Calculated properties

hybrid DFT (HSE06) gives Ga₂Al₂Te₃Se (space group No. 156) a calculated smallest direct band-gap energy Eg,dir of 1.54 eV. hybrid DFT (HSE06) gives Rb2Na9LiO6 (space group Pm) a calculated smallest direct band-gap energy Eg,dir of 3.19 eV. hybrid DFT (HSE06) gives CsTaO₃ (space group No. 12) a calculated smallest direct band-gap energy Eg,dir of 5.17 eV. hybrid DFT (HSE06) gives tetragonal BiOCl (space group P4/nmm) a calculated smallest direct band-gap energy Eg,dir of 4.10 eV. Experiment gives it a smallest direct gap of 3.5 eV (298 K, optical absorption). r2SCAN+rVV10 gives InGeTe3 (space group R-3) a calculated smallest direct band-gap energy Eg,dir of 0.98 eV. hybrid DFT (HSE06) predicts that ZnTe (space group No. 223) has a calculated smallest direct band-gap energy Eg,dir of 2.08 eV. Measurements on ZnTe (F-43m) find a band gap of 2.26 eV (bulk). hybrid DFT (HSE06) predicts that K₂CuAuCl₆ (space group No. 14) has a calculated smallest direct band-gap energy Eg,dir of 0.61 eV. hybrid DFT (HSE06) predicts that LiCaH3 (space group Pm-3m) has a calculated smallest direct band-gap energy Eg,dir of 3.57 eV. DFT (r2SCAN) gives Ti₂Ge₃O₁₀ (space group No. 8) a calculated smallest direct band-gap energy Eg,dir of 2.19 eV. HSE06+D3 gives NaCrBr₃ (space group No. 62) a calculated smallest direct band-gap energy Eg,dir of 2.08 eV and a crystal density of 4.30 g cm⁻³. hybrid DFT (HSE06) predicts that Cs₄BTe₂I₃ (space group No. 12) has a calculated smallest direct band-gap energy Eg,dir of 3.36 eV. hybrid DFT (HSE06) predicts that Te₂SO₇ (space group No. 31) has a calculated smallest direct band-gap energy Eg,dir of 4.40 eV. hybrid DFT (HSE06) gives LiYTe2 (space group I41/amd) a calculated smallest direct band-gap energy Eg,dir of 1.55 eV. r2SCAN+U predicts that CoMn₂F₆ (space group No. 15) has a calculated smallest direct band-gap energy Eg,dir of 3.69 eV. DFT-PBE predicts that Na2SrTiSe4 (space group Fddd) has a calculated smallest direct band-gap energy Eg,dir of 1.61 eV. PBE0 gives NaSrFeIrO₆ (space group No. 146) a calculated smallest direct band-gap energy Eg,dir of 2.40 eV and a crystal density of 6.53 g cm⁻³. hybrid DFT (HSE06) predicts that BiSF (space group No. 194) has a calculated smallest direct band-gap energy Eg,dir of 2.46 eV. HSEsol predicts that CuScS2 (space group P3m1) has a calculated smallest direct band-gap energy Eg,dir of 2.68 eV, a crystal density of 4.03 g cm⁻³ and a formation energy with respect to competing phases of -26 meV/atom. As measured, it has a smallest direct gap of 2.3 eV (optical absorption). hybrid DFT (HSE06) predicts that AuGaO₂ (space group No. 166) has a calculated smallest direct band-gap energy Eg,dir of 2.96 eV, a crystal density of 10.30 g cm⁻³ and a formation energy with respect to competing phases of 31 meV/atom. hybrid DFT (HSE06) gives SrCu₂SiSe₄ (space group No. 40) a calculated smallest direct band-gap energy Eg,dir of 2.60 eV and a crystal density of 4.92 g cm⁻³. r2SCAN0 gives Na₅Zr₂F₁₃ (space group No. 12) a calculated smallest direct band-gap energy Eg,dir of 9.98 eV, a crystal density of 3.47 g cm⁻³ and a formation energy with respect to competing phases of -14 meV/atom. hybrid DFT (HSE06) gives GeI₂ (space group No. 186) a calculated smallest direct band-gap energy Eg,dir of 2.68 eV. Measurements on GeI2 (P-3m1) find a band gap of 2.59 eV (optical measurement). r2SCAN+rVV10 predicts that PbBe(OH)₄ (space group No. 5) has a calculated smallest direct band-gap energy Eg,dir of 4.14 eV. r2SCAN+rVV10 predicts that PbBiO2I (space group Cmcm) has a calculated smallest direct band-gap energy Eg,dir of 2.77 eV.